Computed values

r2SCAN run on Nb2Ni3Ge (space group P6_3/mmc) finished: volume = 13 Å^3/atom
r2SCAN run on CaFeON (space group C2) finished: calculated min. direct gap = 1.44 eV
PBE run on Ni4Al3Si (space group R3) finished: net magnetization = 0.0 μB/atom
r2SCAN run on VMnRuGe (space group F-43m) finished: density = 9.27 g/cm3, cohesive energy = 4.81 eV/atom, DOS at EF = 0.14 per eV per atom
r2SCANh run on CaLa2TiO6 (space group P2_1/c) finished: volume = 14 Å^3/atom
r2SCAN run on BiU2N2 (space group I4/mmm) finished: formation energy from the elements = -1.4 eV/atom
r2SCAN run on CoRhPd2Sn4 (space group Pm) finished: bulk modulus K = 113 GPa
r2SCAN run on WC-type NbN finished: density = 8.17 g/cm3, energy relative to competing phases = 6 meV per atom, cohesive energy = 6.93 eV/atom, DOS at EF = 0.08 per eV per atom; vs expt.: NbN (cubic, Fm-3m): density = 8.36 g/cm³ (theoretical (X-ray) density); NbN (phase not stated): cohesive energy = 7.51 eV per atom
PBE run on RbTe (space group P-62m) finished: net magnetization = 0.0 μB/atom
HSE06 run on RhGeTe (space group P2_1/c) finished: calculated band-gap energy = 0.7 eV
r2SCAN run on EuCu2Al2 (space group I4/mmm) finished: formation energy from the elements = -0.3 eV/atom
r2SCAN run on Co2PtZn2 (space group I4/mmm) finished: volume = 13 Å^3/atom
PBE run on NaAuF4 (space group I4/mcm) finished: volume = 15 Å^3/atom; vs expt.: volume = 13.90 Å³/atom (diffraction)
HSE06 with spin-orbit coupling run on KLi2Bi (space group Fm-3m) finished: SOC-included electronic gap at the HSE06 level = 0.61 eV, E_inv (HSE06, negative for inverted bands) = 0.61 eV
r2SCAN run on NiWN2 (space group P6_3/mmc) finished: maximum local magnetic moment = 1.37 Bohr magnetons, μ0M = 0.00 T, Fermi-level spin polarization magnitude = 0.0 %, energy change from FM to the most stable non-FM ordering = -93 meV per magnetic atom
r2SCAN+U run on Li4Cr3F12 (space group P-1) (remark: the magnetic order is undecided) finished: maximum local magnetic moment = 3.16 Bohr magnetons, μ0M = 0.60 T, energy change from FM to the most stable non-FM ordering = 0.0 meV per magnetic atom
r2SCAN run on ordered TlHg0.5Zn0.5F3 (space group R-3) finished: density = 8.22 g/cm3, energy relative to competing phases = 7 meV per atom, cohesive energy = 3.18 eV/atom
r2SCAN run on Rb2Nb3Re3Te6 (space group P-6) finished: bulk modulus K = 28 GPa
r2SCAN run on MgHfN2 (space group R-3m) finished: density = 8.54 g/cm3, energy relative to competing phases = 13 meV per atom, cohesive energy = 6.08 eV/atom
r2SCAN run on YCoPH (space group P4/nmm) finished: volume = 13 Å^3/atom
r2SCAN run on Cs2TlAgF6 (space group Fm-3m) finished: formation energy from the elements = -2.3 eV/atom
r2SCAN run on Tl2NpF6 (space group Cmcm) finished: formation energy from the elements = -3.1 eV/atom
r2SCAN+U run on Na2NiF4 (space group P21/c) finished: volume = 12 Å^3/atom
HSE06 run on Y3BiThSe5 (space group Cmmm) finished: calculated band-gap energy = 0.2 eV
r2SCAN run on Rb2MgF4 (space group Fddd) finished: volume = 21 Å^3/atom
r2SCAN run on MnTiO3-I finished: formation energy from the elements = -2.8 eV/atom; vs expt.: formation enthalpy = -1350.7 kJ/mol (pyrophanite, 298 K)
DD-r2SCANH with spin-orbit coupling run on LuCoTeO6 (space group P312) finished: DD-r²SCANH direct–fundamental gap difference Eg,dir − Eg = 0.10 eV
r2SCAN run on ZrSiB (space group Cmcm) finished: volume = 14 Å^3/atom
PBEsol run on LiHgBO3 (space group P-1) finished: formation energy from the elements = -1.6 eV/atom
r2SCAN run on LiAuF2 (space group P6_3/mmc) finished: formation energy from the elements = -2.0 eV/atom
r2SCAN run on ThUSb2N2 (space group P4/nmm) (remark: the magnetic order is undecided) finished: maximum local magnetic moment = 1.60 Bohr magnetons, μ0M = 0.17 T, Fermi-level spin polarization magnitude = 4 %, energy change from FM to the most stable non-FM ordering = 3 meV per magnetic atom
RPBE run on Fe2Sc3Al3O12 (space group Ia-3d), compare: mixture finished: RPBE equilibrium volume = 10.97 Å^3/atom, ΔEf (RPBE) = -2.498 eV/atom, maximum atomic moment m_max at the RPBE level = 3.86 Bohr magnetons